Calculated properties

We ran PET-OMAD-S (machine-learned potential) on orthorhombic AlGaAg2O4 (#58) (remark: without LO-TO splitting) and found that its highest phonon wavenumber at q = 0 (without LO–TO splitting) is 708 cm⁻¹.
We ran r2SCAN meta-GGA on pyrite PtN2 ((001)-plane biaxial strain: +0.8%) (remark: without LO-TO splitting) and found that its highest phonon wavenumber at q = 0 (without LO–TO splitting) is 890 cm⁻¹. As measured, unstrained PtN2 (Pa-3) has a highest zone-centre phonon of 891 cm⁻¹ (Raman).
We ran PET-OMat-S+D3(BJ) (machine-learned potential) on rhombohedral AlBP2 (#160) (4 GPa) (remark: without LO-TO splitting) and found that its highest phonon wavenumber at q = 0 (without LO–TO splitting) is 740 cm⁻¹.
We ran DFT (PBEsol) on Ca2SrSn2O7 (I4/mmm) (remark: without LO-TO splitting) and found that its highest phonon wavenumber at q = 0 (without LO–TO splitting) is 727 cm⁻¹.
When rock salt ZnSe ((001)-plane biaxial strain: +3%) is calculated with PET-OMat-S (machine-learned potential) (remark: without LO-TO splitting), the highest phonon wavenumber at q = 0 (without LO–TO splitting) is 100 cm⁻¹. Experiment gives unstrained ZnSe (zincblende, F-43m) a highest zone-centre phonon of 207 cm⁻¹ (Raman scattering).
We ran DFT (PBEsol) on hexagonal MoVTi2N4 (#187) (remark: without LO-TO splitting) and found that its highest phonon wavenumber at q = 0 (without LO–TO splitting) is 636 cm⁻¹.
When trigonal Zn4CdTe5 (#156) is calculated with bond-order (force field) (remark: without LO-TO splitting), the highest phonon wavenumber at q = 0 (without LO–TO splitting) is 237 cm⁻¹.
We ran r2SCAN meta-GGA on C49-TiSi2 ((100)-plane biaxial strain: +2%) (remark: without LO-TO splitting) and found that its highest phonon wavenumber at q = 0 (without LO–TO splitting) is 457 cm⁻¹.
We ran r2SCAN meta-GGA on ZnCdSn3O8 (Cm) (+1% uniaxial strain along [010]) (remark: without LO-TO splitting) and found that its highest phonon wavenumber at q = 0 (without LO–TO splitting) is 669 cm⁻¹.
When rhombohedral Sn2Pb2S3Se (#160) is calculated with PET-OMAD-S (machine-learned potential) (remark: without LO-TO splitting), the highest phonon wavenumber at q = 0 (without LO–TO splitting) is 216 cm⁻¹.
We ran HSE06 hybrid DFT on tetragonal AuRh (#141) (at the lattice parameters of RhPt) (remark: without LO-TO splitting) and found that its highest phonon wavenumber at q = 0 (without LO–TO splitting) is 244 cm⁻¹.
When WTaC2 (Pmm2) is calculated with HSE06 hybrid DFT (remark: without LO-TO splitting), the highest phonon wavenumber at q = 0 (without LO–TO splitting) is 658 cm⁻¹.
When rhombohedral MgCaTe2 (#166) is calculated with DFT (PBEsol) (remark: without LO-TO splitting), the highest phonon wavenumber at q = 0 (without LO–TO splitting) is 246 cm⁻¹.
When cubic AlPd2V (#225) is calculated with DFT (PBEsol) (remark: not the ground state; without LO-TO splitting), the highest phonon wavenumber at q = 0 (without LO–TO splitting) is 269 cm⁻¹.
We ran r²SCAN+D3(BJ) on tetragonal Cu2MgSiS4 (#121) ((001)-plane biaxial strain: +2.25%) (remark: without LO-TO splitting) and found that its highest phonon wavenumber at q = 0 (without LO–TO splitting) is 498 cm⁻¹.
When orthorhombic Pb3SiGe4 (#38) is calculated with r2SCAN meta-GGA (remark: without LO-TO splitting), the highest phonon wavenumber at q = 0 (without LO–TO splitting) is 307 cm⁻¹.
When rhombohedral NbBiBa2O6 (#148) ((0001)-plane biaxial strain: -1%) is calculated with DFT (PBEsol) (remark: without LO-TO splitting), the highest phonon wavenumber at q = 0 (without LO–TO splitting) is 752 cm⁻¹.
When rhombohedral In4ZnN4S (#160) ((0001)-plane biaxial strain: +1%) is calculated with PET-OMAD-S (machine-learned potential) (remark: without LO-TO splitting), the highest phonon wavenumber at q = 0 (without LO–TO splitting) is 573 cm⁻¹.
We ran r2SCAN meta-GGA on rhombohedral Sn5SSe3Te (#160) (remark: without LO-TO splitting) and found that its highest phonon wavenumber at q = 0 (without LO–TO splitting) is 204 cm⁻¹.
We ran DFT (PBEsol) on orthorhombic In2CuLaSi (#44) (remark: without LO-TO splitting) and found that its highest phonon wavenumber at q = 0 (without LO–TO splitting) is 313 cm⁻¹.
When orthorhombic AlB2N3 (#36) ((001)-plane biaxial strain: +1%) is calculated with r2SCAN meta-GGA (remark: without LO-TO splitting), the highest phonon wavenumber at q = 0 (without LO–TO splitting) is 1107 cm⁻¹.
When trigonal Ga2Ti3Hf (#164) is calculated with MACE-MPA-0 (machine-learned potential) (remark: without LO-TO splitting), the highest phonon wavenumber at q = 0 (without LO–TO splitting) is 240 cm⁻¹.
We ran HSE12s on orthorhombic PdNb2 (#69) ((100)-plane biaxial strain: -1%) (remark: doubtful: differences from other cells or methods may come from unequal k-meshes, smearings or other settings; without LO-TO splitting) and found that its highest phonon wavenumber at q = 0 (without LO–TO splitting) is 241 cm⁻¹.
When TiSnTaSe6 (P3m1) (+1% biaxial strain in the (10-10) plane) is calculated with r²SCAN+D3(BJ) (remark: without LO-TO splitting), the highest phonon wavenumber at q = 0 (without LO–TO splitting) is 297 cm⁻¹.